DFT results

Lu2Zr2Ag (space group I4/mmm); DFT (r2SCAN) (remark: without LO-TO splitting); highest zone-center phonon frequency: 161 cm-1
Ga5N2As3 (space group R3m, rhombohedral); DFT (PBEsol) (remark: without LO-TO splitting); highest zone-center phonon frequency: 602 cm-1
ZrVAl2 (space group I4/mmm, tetragonal), cell parameters taken from TiVAl2; DFT (r2SCAN) (remark: without LO-TO splitting); highest zone-center phonon frequency: 375 cm-1
HfTiSi (space group Ima2, orthorhombic); PET-OMat-S (machine-learned potential) (remark: without LO-TO splitting); highest zone-center phonon frequency: 379 cm-1
rock-salt SnSe (space group Fm-3m); PET-OMAD-S (machine-learned potential) (remark: without LO-TO splitting); highest zone-center phonon frequency: 21 cm-1
Cd3HgZn2Te6 (space group Cm, monoclinic), under biaxial strain of +2% in the (100) plane; PET-MAD-S 1.6 (machine-learned potential) (remark: without LO-TO splitting); highest zone-center phonon frequency: 172 cm-1
Cd2SSe (space group I-42d); DFT (PBEsol) (remark: without LO-TO splitting); highest zone-center phonon frequency: 277 cm-1
wurtzite gallium phosphide; r2SCAN+D3(BJ)-ATM (remark: without LO-TO splitting); highest zone-center phonon frequency: 380 cm-1; vs experimental value: GaP (zinc blende, F-43m): highest zone-centre phonon 367 cm⁻¹ (Raman spectroscopy)
MoFe2AlN (space group P4/mmm, tetragonal); SevenNet-l3i5 (machine-learned potential) (remark: without LO-TO splitting); highest zone-center phonon frequency: 598 cm-1
ZrSiC2 (space group R3m, rhombohedral); DFT (r2SCAN) (remark: without LO-TO splitting); highest zone-center phonon frequency: 833 cm-1
Mg3Zn3S5Se (space group P3m1); DFT (PBEsol) (remark: without LO-TO splitting); highest zone-center phonon frequency: 406 cm-1
In2H2I3Br (space group Fmm2, orthorhombic); DFT (PBEsol) (remark: without LO-TO splitting); highest zone-center phonon frequency: 1168 cm-1
KNaCu2Se2 (space group P-3m1), -3% biaxial strain in the (0001) plane; DFT (PBEsol) (remark: without LO-TO splitting); highest zone-center phonon frequency: 256 cm-1
Ba2LuPO6 (space group Fm-3m, cubic); hybrid DFT (HSE06) (remark: without LO-TO splitting); highest zone-center phonon frequency: 780 cm-1
Hf3TaSe6Te2 (space group P2/m, monoclinic); r2SCAN+rVV10 (remark: without LO-TO splitting); highest zone-center phonon frequency: 232 cm-1
Sr2MnO2Cl2 (space group I4/mmm, tetragonal), -1.6% uniaxial deformation along [001]; DFT (r2SCAN) (remark: without LO-TO splitting); highest zone-center phonon frequency: 487 cm-1
Ga3NPSb (space group P3m1, trigonal); DFT (r2SCAN) (remark: without LO-TO splitting); highest zone-center phonon frequency: 578 cm-1
purple plague (AuAl2) (space group Fm-3m, cubic); hybrid DFT (HSE06) (remark: without LO-TO splitting); highest zone-center phonon frequency: 258 cm-1
NbMoCN (space group R3m, rhombohedral); hybrid DFT (HSE06) (remark: without LO-TO splitting); highest zone-center phonon frequency: 728 cm-1
Ga4PAsSb2 (space group Pmm2, orthorhombic), -1.5% uniaxial deformation along [010]; hybrid DFT (HSE06) (remark: without LO-TO splitting); highest zone-center phonon frequency: 339 cm-1
Fr2Tl2I3Br (space group Pm, monoclinic), +2% uniaxial deformation along [001]; DFT (r2SCAN) (remark: without LO-TO splitting); highest zone-center phonon frequency: 73 cm-1
InGa3As2Sb2 (space group R3m, rhombohedral), cell parameters taken from InAl3As2Sb2; PET-MAD-S 1.6 (machine-learned potential) (remark: without LO-TO splitting); highest zone-center phonon frequency: 255 cm-1
MgCd2Te3 (space group P3m1, trigonal); DFT (r2SCAN) (remark: without LO-TO splitting); highest zone-center phonon frequency: 257 cm-1
InGa6P7 (space group Imm2, orthorhombic), under biaxial strain of +2.4% in the (001) plane, other dimensions fixed; DFT (r2SCAN) (remark: without LO-TO splitting); highest zone-center phonon frequency: 365 cm-1
MnFe2Co (space group I4/mmm, tetragonal); DFT (r2SCAN) (remark: doubtful: it relaxed to a cell whose proportions differ from the given one's by over 8%; without LO-TO splitting); highest zone-center phonon frequency: 299 cm-1
InGaPAs (space group R3m, rhombohedral), under biaxial strain of -4.5% in the (0001) plane; DFT (r2SCAN) (remark: without LO-TO splitting); highest zone-center phonon frequency: 377 cm-1
NbW2S4Te2 (space group Cm, monoclinic); rVV10 (remark: without LO-TO splitting); highest zone-center phonon frequency: 371 cm-1
TiZn2Si (space group P4/mmm), -2% biaxial strain in the (001) plane; SOGGA (remark: without LO-TO splitting); highest zone-center phonon frequency: 384 cm-1
NiBiIn4 (space group P4/mmm, tetragonal); hybrid DFT (HSE06) (remark: without LO-TO splitting); highest zone-center phonon frequency: 172 cm-1
Sr3VPO8 (space group R3m, rhombohedral), pressure: 2.5 GPa; DFT (r2SCAN) (remark: without LO-TO splitting); highest zone-center phonon frequency: 1041 cm-1
ordered GaP0.5As0.5 (space group C2/m, monoclinic); DFT (r2SCAN) (remark: without LO-TO splitting); highest zone-center phonon frequency: 452 cm-1
NaAg2InCl6 (space group R3, rhombohedral), under biaxial strain of -4.5% in the (0001) plane, other dimensions fixed; DFT (r2SCAN) (remark: without LO-TO splitting); highest zone-center phonon frequency: 302 cm-1